- In3GaAsSb3 in R3m, (11-20) surface, d_slab = 11.2 Å: r²SCAN+D3(BJ) (remark: doubtful: it includes the strain energy of another functional's geometry) surface energy 0.57 J/m2
- Ta3W3B4 in Cm, point defect N(B) (site 1 of 3), site fraction 1/12: r²SCAN density of states within about 0.4 eV of the Fermi level 0.320 states/eV per atom
- Hf2InN in R-3m, point defect B(N), site fraction 1/7: SCAN+rVV10 density of states within about 0.4 eV of the Fermi level 0.349 states/eV per atom
- CeSn in P63/mmc: HSE calculated band gap 0.00 eV
- Al2PN in Cm: GGA-PBEsol electron effective mass 0.26 m_e
- Sc4PtCu2Ga in R-3m: PET-OMAD-S (machine-learned potential) bulk modulus 101 GPa
- Hg4S2SeTe in Pmm2: r²SCAN calculated gap between filled and empty levels 0.000 eV
- FePt12In3 in P4/mmm, point defect In(Pt)^{0} (site 5 of 5), cell size N_atoms = 32: PBEsol+DMFT largest lasting moment of a d shell in the paramagnet 3.065 μB, largest instantaneous moment of a d shell 3.184 μB
- Ga5AlSb6 in Pmm2, point defect Zn(Ga) (site 2 of 3), site fraction 1/10: LDA substitution energy 0.41 eV
- Mg3Cd2Zn3S8 in Pm, point defect In(Mg) (site 3 of 3), site fraction 1/6: HSE (remark: doubtful) calculated widest gap near the Fermi level 2.049 eV, net spin moment of the cell 0.500 μB, largest spin moment on one atom 0.134 μB
- La2AgIn3 in P3m1, (11-20) surface, d_slab = 9.8 Å: LDA density of states within about 0.2 eV of the Fermi level 0.825 states/eV per atom
- cubic perovskite SrFeO3 in Pm-3m, point defect Fe(Sr)^{0}, cell size N_atoms = 35: HSE density of states within about 0.4 eV of the Fermi level 0.080 states/eV per atom, spin polarisation near the Fermi level 99.92 %, net spin moment of the cell 34 μB, largest spin moment on one atom 4.015 μB
- Ca2MgPd3As4 in P-4m2: r²SCAN+SOC density of states within about 0.4 eV of the Fermi level 0.348 states/eV per atom
- TiIrRhGa in I-4m2: SG4 density of states within about 0.4 eV of the Fermi level 0.296 states/eV per atom
- CaMg4Au2 in P42/mnm, point defect Vac(Mg)^{0}, cell size N_atoms = 28: GGA-PBEsol density of states within about 0.4 eV of the Fermi level 0.423 states/eV per atom
- PdGaF6 in P-1: r²SCAN+SOC (remark: doubtful: it includes the strain energy of another functional's geometry) formation energy -2.10 eV/atom
- GaAlS3, atomically thin sheet: GGA-PBEsol electron affinity 3.93 eV
- Ba3Co4Ge4 in I-43m, point defect Co(i)^{0}, cell size N_atoms = 33: SOGGA density of states within about 0.4 eV of the Fermi level 0.838 states/eV per atom
- fluorite-type DyH2: r²SCAN calculated band gap 0.00 eV
- CsSnFBr2 in P21/m, (010) surface, d_slab = 6.6 Å: GGA-PBEsol (remark: doubtful: the cells may differ in a second way, such as a distortion that only some of them made, so their differences needn't come from the stated change) electron affinity 2.58 eV
- AuAg4Sn, (010) film, about 9 Å thick (on the ordered crystal's own axes), with Sb for the outermost Sn: LDA (remark: doubtful) density of states within about 0.2 eV of the Fermi level 0.374 states/eV per atom
- AsS2 in P21, point defect Ga(As) (site 3 of 4), site fraction 1/8: GLLB-SC calculated widest gap near the Fermi level 2.432 eV, calculated gap between filled and empty levels 2.432 eV
- BaSn4Sb2 in R-3m, point defect Vac(Sn)^{0} (10-fold site), cell size N_atoms = 28: GGA-PBEsol (remark: doubtful) density of states within about 0.4 eV of the Fermi level 0.457 states/eV per atom
- LiO in P42/mnm, Na substituting for Li, 1 in 16: LDA calculated widest gap near the Fermi level 3.167 eV, calculated gap between filled and empty levels 3.167 eV [measured: undoped LiO (P63/mmc): optical gap 3.0 eV (powder, 295 K, UV/Vis diffuse reflectance)]